Calculated properties

At the GW (G0W0 from PBE) level, orthorhombic InSc3N4 in Cmmm, orthorhombic shows a computed band gap of 1.72 eV.
At the DFT-PBE level, a freestanding sheet of TaHf3S6Se2 (+6% biaxial strain in its plane) shows a computed band gap of 0.00 eV.
According to HSE06@PBE, tetragonal GaPSe4 in I-4, tetragonal has a computed band gap of 2.36 eV.
At the DFT-r2SCAN level, trigonal ZrHf2O6 in P-3m1, trigonal (on the lattice of Hf2TiO6) shows a computed band gap of 4.28 eV.
At the WC level, a sheet of GeSe2 shows a computed band gap of 0.00 eV.
According to DFT-PBEsol, tetragonal IrNiRuTi in P4mm, tetragonal has a computed band gap of 0.00 eV.
According to HSE06@PBE, trigonal Al3Ga5Se8 in P3m1, trigonal has a computed band gap of 1.65 eV.
At the DFT-PBE level, a freestanding sheet of GeSb2Se2Te2 (remark: doubtful: the k-points may have missed a band edge, or a crossing of bands) shows a computed band gap of 0.68 eV.
According to GW (G0W0 from PBEsol), cubic TiKRbCl6 in F-43m, cubic (+1% uniaxial strain along [001]) has a computed band gap of 4.67 eV.
According to GFN1-xTB (tight binding), rhombohedral GeSiC2 in R3m, rhombohedral (+0.5% biaxial strain in the (11-20) plane) has a computed band gap of 2.08 eV.
At the GFN1-xTB (tight binding) level, zincblende BN (at 1.5 GPa) shows a computed band gap of 9.80 eV. In the lab, BN (zincblende, F-43m) at ambient pressure shows a band gap of 6.4 eV (300 K).
At the HSE06@PBE level, monoclinic SnPb3O4 in Pm, monoclinic (+1% biaxial strain in the (001) plane) shows a computed band gap of 2.44 eV.
According to HSE06@PBE, monoclinic SrPSe3 in P2_1/c, monoclinic (-1.5% biaxial strain in the (001) plane) has a computed band gap of 3.09 eV.
At the GW (G0W0 from LDA) level, carobbiite (KF) shows a computed band gap of 10.18 eV. In the lab, KF (Fm-3m) shows a band gap of 10.8 eV.
According to DFT-HSE06, monoclinic HfLi4CO6 in C2, monoclinic (at 16 GPa) has a computed band gap of 6.22 eV.
At the optB88-vdW level, tetragonal InCuO2 in P4mm, tetragonal shows a computed band gap of 0.00 eV.
According to DFT (LDA), InAlGa2As2Bi2 in Pm (on the lattice of InAlGa2As2Sb2) has a computed band gap of 0.00 eV.
At the DFT-PBEsol level, V2AlO4 in I41/amd (-1.5% biaxial strain in the (001) plane) shows a computed band gap of 0.00 eV.
According to HSE03, tetragonal TiSnPb2O6 in I4mm, tetragonal has a computed band gap of 3.38 eV.
According to GW (G0W0 from PBEsol), monoclinic W2ZnMgO8 in P2, monoclinic has a computed band gap of 4.68 eV.
At the DFT-PBE level, tetragonal Fe2EuPAs in I4mm, tetragonal (-2.4% uniaxial strain along [100]) shows a computed band gap of 0.00 eV.
According to MS2, monoclinic TeMoN3F3 in Cm, monoclinic (on the lattice of WMoN3F3) has a computed band gap of 0.54 eV.
According to rev-vdW-DF2, orthorhombic NiRu3 in Pmmm, orthorhombic (at 2.5 GPa) has a computed band gap of 0.00 eV.
According to AM05, Al2GaP3 in Cc has a computed band gap of 1.51 eV.